First-principles data

Ni3MnZrSc in R3m by r²SCAN => magnetic moment per atom 0.51 μ_B/atom
Nb15MoB16 in Cmm2 by r²SCAN => cell volume per atom 11.3 Å^3/atom
Mn2ErSi2 in I4/mmm by r²SCAN => formation enthalpy -0.63 eV/atom
SiS2 (silicon disulfide) in P2_1/c by r2SCAN+rVV10 => cell volume per atom 22.9 Å^3/atom; vs experimental value: SiS2 (I-42d): volume 21.34 Å³/atom (diffraction)
Cu20O8(NO4)(AsO4)7 in P1 by r2SCAN+U => formation enthalpy -0.99 eV/atom
Ti3Ru4Si in R-3m, (10-10) surface by r²SCAN => surface energy 3.00 J m-2
TaTiN2 in P4/mmm, face: (1 0 3) by r²SCAN => weighted surface energy of the Wulff shape 1.39 J m-2, fraction of the Wulff shape covered by the predominant {hkl} family 69 %, equilibrium morphology flatness 1, elongation of the equilibrium crystal habit 1.1, Wulff shape sphericity Ψ 0.81, formation energy of a 5 nm nanoparticle -1.367 eV/atom
Li2ZnCl4 in Pnma, neutral Zn vacancy by r2SCAN+rVV10 => vacancy-induced Δμ_tot 0.00 Bohr magnetons